Calculated properties

PET-OMAD-S (machine-learned potential) gives Al4As3Sb in R3m (-2% biaxial strain in the (0001) plane) a volume of 24 Å³ per atom.

PBE+U gives Rb3MnCo2F9 (rubidium manganese cobalt fluoride) in P63/mmc a volume of 16 Å³ per atom.

PET-OMAD-S (machine-learned potential) predicts that the La-Ag-Pb compound LaAgPb5 in P4/mmm has a volume of 29 Å³ per atom.

As measured, GaN (P63mc) at ambient pressure has a volume of 11.52 Å³/atom (diffraction). LAK predicts that zinc-blende GaN in F-43m (at 1.5 GPa) has a volume of 12 Å³ per atom.

In the lab, CaMoO3 (Pnma) shows a volume of 11.84 Å³/atom (diffraction). PBEsol gives CaMoO3 in Cmcm a volume of 11 Å³ per atom.

Experimentally, LiTaO3 (R3c) has a volume of 10.56 Å³/atom (diffraction). r2SCAN gives ferroelectric LiTaO3 a volume of 11 Å³ per atom.

PBEsol predicts that HfC (hafnium carbide) in P63/mmc has a volume of 14 Å³ per atom.

PBEsol gives the Ir-Cu-Al compound IrCuAl2 in P4/mmm a volume of 13 Å³ per atom.

Experiment gives unstrained InP (F-43m) a volume of 25.41 Å³/atom (diffraction). PET-OMat-S (machine-learned potential) gives InP (indium phosphide) (+2% biaxial strain in the (001) plane) a volume of 27 Å³ per atom.

PET-OMat-S (machine-learned potential) predicts that the Pt-Pd-Sn compound PtPdSn8 in C222 (+2% uniaxial strain along [100]) has a volume of 25 Å³ per atom.

rigid-ion Morse (force field) gives Sn2GeSiO8 in I-4 a volume of 10 Å³ per atom.

PBE gives ordered NiGe0.25Si0.75 in Pm (-1.5% biaxial strain in the (001) plane) a volume of 12 Å³ per atom.

r2SCAN gives La2Lu2N3F3 in Pm (+1% biaxial strain in the (001) plane) a volume of 16 Å³ per atom.

Experimentally, Cs2SnI6 (Fm-3m) has a volume of 43.67 Å³/atom (293 K, diffraction). SCAN gives Cs2SnI6 in Fm-3m a volume of 45 Å³ per atom.

LDA gives LiAuTaCl6 (lithium gold tantalum chloride) in R3 (at 1 GPa) a volume of 20 Å³ per atom.

PBEsol gives PdPt5Ge3 in Amm2 (at 4 GPa) a volume of 15 Å³ per atom.